Computed values

Ba2I3Br (space group P-3m1) | r2SCAN-L | mean atomic volume 39.6 Å³/atom
Cu3LaAs2 (space group P-3m1) | GGA-PBEsol | mean atomic volume 16.9 Å³/atom
tetragonal MnMo (space group #129) | BEEF-vdW (remark: not the ground state) | mean atomic volume 13.8 Å³/atom
rhombohedral ordered Lu2Si1.5Ge0.5O7 (space group #166) | GGA-PBEsol | mean atomic volume 10.0 Å³/atom
orthorhombic Sn2Pb3Si3 (space group #38), (001) biaxial strain, ε = -0.75% | PET-MAD-S 1.6 (machine-learned potential) | mean atomic volume 31.1 Å³/atom
rhombohedral ordered PbZnS0.5Se1.5 (space group #160) | GGA-PBEsol | mean atomic volume 27.6 Å³/atom
cubic Ti6PdPt (space group #200) | OFR2 | mean atomic volume 15.7 Å³/atom
Nb2TaN3 (space group I4/mmm) | PET-OMat-S (machine-learned potential) | mean atomic volume 11.1 Å³/atom
trigonal Mg2Ga2S5 (space group #164) | sX-LDA | mean atomic volume 19.3 Å³/atom
rock-salt zirconium carbide | r²SCAN | mean atomic volume 13.1 Å³/atom [experiment: volume = 12.98 Å³/atom (298 K, diffraction)]
trigonal BaLuP2O8 (space group #164) | HSE | mean atomic volume 15.9 Å³/atom
orthorhombic IrCuAl2 (space group #67), -1.6% [010] uniaxial strain | GGA-PBEsol | mean atomic volume 13.1 Å³/atom